DFT results

Sn5GeSi4 (space group R3m), +2% biaxial strain in the (11-20) plane | GGA-PBEsol | strain along the (11-20) plane normal: -1.654 %
TiAgAl2 (space group P4/mmm), at 6 GPa | GGA-PBE (remark: without LO-TO splitting) | top zone-centre optical mode: 351 1/cm
rhombohedral intermetallic Fe2Ni3 (space group R-3m, #166), +1.5% biaxial strain in the (0001) plane | MACE-MPA-0 (machine-learned potential) | volume: 11.7 A^3/atom
beta-quartz SiO2, +4.5% biaxial strain in the (0001) plane | rigid-ion Morse (force field) | lowest optical phonon frequency at Γ (imaginary shown as negative): 53.48 1/cm
rhombohedral ordered In0.25Ga0.25Al0.5P (space group R3m, #160), +0.75% uniaxial strain along [0001] | PET-OMat-S+D3(BJ) (machine-learned potential) | strain energy Es: 0.482 meV atom⁻¹ | uniaxial stress (tension positive): 1.007 GPa
trigonal MgGe2ZrO5 (space group P3m1, #156) | r²SCAN+rVV10 | ΔEf: -2.06 eV/atom
HoMnO3 (space group P63cm) | PBE+U | volume: 12.8 A^3/atom [measured: volume 12.43 Å³/atom (diffraction)]
rhombohedral intermetallic MnFeCo3Ni3 (space group R-3m, #166) | GGA-PBE | net spin moment: 1.41 μ_B/atom
trigonal yttrium scandium indium nitride YScInN3 (space group P3m1, #156), +1.2% shear strain between [11-20] and [0001] | GGA-PBE (remark: without LO-TO splitting) | top zone-centre optical mode: 573 1/cm
Pb2SnHf3O9 (space group P4/mmm) | SevenNet-l3i5 (machine-learned potential) (remark: without LO-TO splitting) | top zone-centre optical mode: 715 1/cm
trigonal ordered W0.5Mo0.5N (space group P-3m1, #164) | GGA-PBE (remark: without LO-TO splitting) | top zone-centre optical mode: 605 1/cm
trigonal ordered Tl2Ge0.5Sn0.5F6 (space group P-3m1, #164) | DFT-LDA (remark: doubtful) | directionally averaged hole effective mass (harmonic mean): 1.803 m0
trigonal TiSSe (space group P-3m1, #164) | PBE+D3(BJ) | volumetric mass density: 4.444 g/cc | mean nearest-neighbor separation: 2.467 Å | lattice parameter a: 3.381 Å | c: 12.00 Å | average distance from the Ti site to its 6 nearest neighbors: 2.495 Å
cubic Cs2FeCdC6N6 (space group Fm-3m, #225) | HSE06 hybrid DFT | calculated band gap: 5.65 eV
monoclinic PtVGeSi (space group Pm, #6) | r2SCAN meta-GGA (remark: doubtful: it includes the strain energy of another functional's geometry) | ΔEf: -0.39 eV/atom
trigonal intermetallic AuCuSn2 (space group P-31m, #162), -1.2% uniaxial strain along [1-100] | PBE+D3(BJ) | near-Fermi-level density of states (DOS, window half-width ≈ 0.4 eV): 0.349 states/eV per atom | strain energy Es: 0.648 meV atom⁻¹ | uniaxial stress (tension positive): -0.741 GPa